Simulation summary

Crystal; Space group; Case; expt.; Functional; Remark; Result
Mn₃IrAl₃Sn; #187; -; -; GGA-PBE; -; net magnetic moment 0.7 μB/atom
MnFeGa₄O₈; #216; -3.6% [110] uniaxial strain; -; GGA-PBEsol; not the ground state; "largest spin moment on one atom 4.357 μB; energy relative to the unstrained cell 8.703 meV/atom; uniaxial stress, positive in tension -7.201 GPa"
ZrTiSi₂; #31; ε_biax = +1% in the (001) plane; -; GGA-PBE; -; "density of states within about 0.2 eV of the Fermi level 0.302 states/eV per atom; energy relative to the unstrained cell 2.903 meV/atom; mean in-plane stress, positive in tension 2.940 GPa"
dhcp Al; #194; +3% (0001) biaxial strain, out-of-plane dimension fixed; -; GGA-PBE; without LO-TO splitting; highest zone-center phonon frequency 294 cm-1
zinc-blende CdSe; F-43m; +1.5% biaxial strain in the (111) plane, other dimensions held; unstrained CdSe (zincblende, F-43m): band gap = 1.7 eV (300 K); PBEsol0; -; theoretical band gap 1.7 eV
Pt₃RhAl₄; #146; -; -; TPSS; -; volume 14 Å³/atom
AsAlNSb; #160; -; -; PET-MAD-S 1.6 (machine-learned potential); -; formation energy 0.4 eV/atom
h-BN; P63/mmc; -0.75% biaxial strain in the (0001) plane; -; rev-vdW-DF2; -; mean electron effective mass 0.52 m_e
YGa2N3; P-3m1; -; -; GGA-PBEsol; -; hole mass (harmonic mean over directions) 0.680 m_e
InGa₃AlP₅; #44; -; -; GGA-PBE; -; formation energy -0.4 eV/atom
LaHg2; P6/mmm; -; volume = 25.83 Å³/atom (diffraction); PET-OMat-S (machine-learned potential); -; volume 27 Å³/atom
PbTiCl3I3; -; sheet, -0.8% biaxial strain in its plane; -; PET-MAD-S 1.6 (machine-learned potential); -; "energy relative to the unstrained cell 0.331 meV/atom; mean in-plane stress, positive in tension -0.113 N/m"